Simulation summary

Within PBE, AgCuSn (F-43m) is found to have a volume of 19.8 Å³/atom.
AlB2-type MgB2 (P6/mmm) (+0.8% uniaxial strain along [0001]) was studied in vdW-DF-cx, where its density of states within about 0.2 eV of the Fermi level equals 0.238 states/eV per atom, its mean Fermi velocity equals 8.251 10⁵ m/s, its energy relative to the unstrained cell equals 0.652 meV/atom and its uniaxial stress, positive in tension equals 2.270 GPa.
Within PBE, rhombohedral Ba$_{3}$Al$_{3}$SiGe$_{2}$H$_{3}$ (R3, rhombohedral) is found to have a formation energy of -0.51 eV/atom.
L12 TiPd3 (Pm-3m) was studied in PET-OMAD-S (machine-learned potential) (remark: without LO-TO splitting), where its highest zone-center phonon equals 210 cm-1.
Within WC, cubic boron arsenide (biaxially strained by +2.4% in the (111) plane) is found to have a hole mass (harmonic mean over directions) of 0.247 m_e.
trigonal GaBPSb (P3m1, trigonal) (biaxially strained by +2% in the (0001) plane) was studied in PBEsol+D3(BJ) (remark: doubtful), where its electron effective mass equals 0.27 m_e.
Within PBE, AlB2-type yttrium diboride (at p = 4 GPa) is found to have a computed band gap of 0.00 eV. In experiments on YB2 (P6/mmm) at ambient pressure, the band gap is 0 eV (metallic, no gap).
BeZnS2 (P3m1) was studied in PBEsol, where its static dielectric constant equals 8.1.
cubic zinc telluride (biaxially strained by -1.2% in the (001) plane) was studied in HSE06, where its computed band gap equals 2.27 eV. Measurements on unstrained ZnTe (F-43m) find a band gap of 2.26 eV.
hexagonal Ni$_{3}$CuIn$_{2}$ (P$\bar{6}$m2, hexagonal) was studied in PBE (remark: doubtful: it includes the strain energy of another functional's geometry), where its formation energy equals -0.01 eV/atom.
Within PBEsol, tetragonal RuCu$_{2}$ (I4/mmm, tetragonal) (at the lattice parameters of RuAl$_{2}$) is found to have a magnetic moment of 0.47 μB/atom.
Within r2SCAN, orthorhombic ordered Ta$_{0.5}$Nb$_{0.5}$N (Pmm2, orthorhombic) is found to have a lattice constant a of 2.880 Å, a lattice constant b of 2.945 Å, a lattice constant c of 5.101 Å, a density of 11.58 g/cm³ and a mean distance to the nearest neighbour of 2.217 Å.
hexagonal Ta$_{2}$MoN$_{3}$ (P$\bar{6}$m2, hexagonal) was studied in LDA, where its density of states within about 0.2 eV of the Fermi level equals 0.383 states/eV per atom.
Within WC, antifluorite lithium oxide (+1.5% [001]/[110] shear strain) (remark: without LO-TO splitting) is found to have a highest zone-center phonon of 543 cm-1. Experimentally, unstrained Li2O (antifluorite, Fm-3m) has a highest zone-centre phonon of 520 cm⁻¹ (powder, Raman spectroscopy).
Within PBEsol on HSE06 bands with spin–orbit coupling, wurtzite AlN (P63mc) is found to have a hole mobility at 300 K (in the basal plane) of 26.57 cm²/(V s), a hole mobility at 300 K (along c) of 153.3 cm²/(V s), a hole mobility at 300 K (in the strained plane, on average) of 26.57 cm²/(V s) and a hole mobility at 300 K (normal to the strained plane) of 153.3 cm²/(V s). As measured, it has a hole mobility of 14 cm²/(V s) (wurtzite, highest value), a hole mobility of 14 cm²/(V s) (298 K) and a hole mobility of 14 cm²/(V s) (wurtzite, 300 K, intrinsic).
antiperovskite La$_{3}$InN was studied in TPSS, where its density of states within about 0.2 eV of the Fermi level equals 0.522 states/eV per atom.
inverse perovskite Ti$_{3}$InC was studied in r2SCAN, where its density of states within about 0.2 eV of the Fermi level equals 0.632 states/eV per atom.
Within r2SCAN, Ti4V2CN (P-3m1) is found to have a computed band gap of 0.00 eV.
Within PBEsol, dolomite (CaMgC$_{2}$O$_{6}$) (biaxially strained by -3% in the (0001) plane) is found to have a lowest optical phonon at the zone centre (negative if imaginary) of 120.7 cm⁻¹, a mean lattice thermal conductivity at 300 K of 6.417 W/(m K), a lattice thermal conductivity across the c axis at 300 K of 6.803 W/(m K), a lattice thermal conductivity along the c axis at 300 K of 5.644 W/(m K) and a mean lattice thermal conductivity at 300 K with a single isotope of each element of 6.451 W/(m K). Measurements on CaMgC2O6 (R-3) find a thermal conductivity of 5.1 W/(m K) (polycrystal, 308 K, measured on a machined disk). Measurements on unstrained CaMgC2O6 (dolomite, R-3) find a thermal conductivity of 4.7 W/(m K) (single crystal, in the basal plane, 298 K) and a thermal conductivity of 4.3 W/(m K) (single crystal, along c, 298 K).
tetragonal SnHgS$_{2}$ (P$\bar{4}$m2, tetragonal) was studied in HSEsol, where its computed smallest direct gap equals 1.110 eV.
Within r2SCAN, hcp zinc (P6$_{3}$/mmc, hexagonal) is found to have a volume of 14.6 Å³/atom. Experiment gives it a volume of 15.21 Å³/atom (diffraction).
Within TPSS, B1 scandium monosulfide (at p = 2.5 GPa) is found to have a volume of 17.3 Å³/atom. Experiment gives ScS (Fm-3m) at ambient pressure a volume of 17.23 Å³/atom (diffraction).
trigonal SrGaSiH (P3m1, trigonal) was studied in PW91, where its volume equals 19.2 Å³/atom. In the lab, SrGaSiH (P3m1) shows a volume of 19.00 Å³/atom (diffraction).
monoclinic SrCd$_{2}$P$_{2}$ (C2/m, monoclinic) was studied in PBEsol, where its elastic Debye temperature equals 306.6 K.